Fe5B2P (I4/mcm): calculated and measured properties

Volume
- calculated, GGA-PBEsol: 9.276 Å³/atom
- calculated, r²SCAN: 9.68 Å³/atom
- calculated, PET-OMat-S (machine-learned potential): 9.485 Å³/atom
- calculated, GGA-PBE: 9.55 Å³/atom
- measured: 9.70 Å³/atom (diffraction)

Lattice constant c
- calculated, GGA-PBEsol: 10.22 Å
- measured: 10.364 Å (tetragonal)
- measured: 10.332 Å (Cr5B3 type, X-ray diffraction)

Net moment
- calculated, GGA-PBE: 1.062 μB/atom
- calculated, LAK: 1.432 μB/atom
- calculated, GGA-PBEsol: 0.96 μB/atom
- calculated, rev-vdW-DF2: 0.932 μB/atom
- calculated, DFT-LDA: 0.828 μB/atom
- calculated, r²SCAN: 1.389 μB/atom
- measured: 1.08 μB (saturation moment per atom, tetragonal, extrapolated to 0 K)
- measured: 1.07 μB/atom (with about 12% of the phosphorus replaced by boron, at 2 K, by magnetometry, on a single crystal)
- measured: 1.075 μB (saturation moment per atom, tetragonal Cr5B3-type, single crystal, magnetisation)
- measured: 1 μB (saturation moment per atom, tetragonal Cr5B3 type, ceramic, 5 K, SQUID magnetometry)

Lattice constant a
- calculated, GGA-PBEsol: 5.39 Å
- measured: 5.482 Å (tetragonal Cr5B3-type, diffraction)
- measured: 5.477 Å (tetragonal Cr5B3 type, 20 K, powder XRD)
- measured: 5.487 Å (tetragonal Cr5B3 type, 300 K, powder XRD)
- measured: 5.488 Å (tetragonal)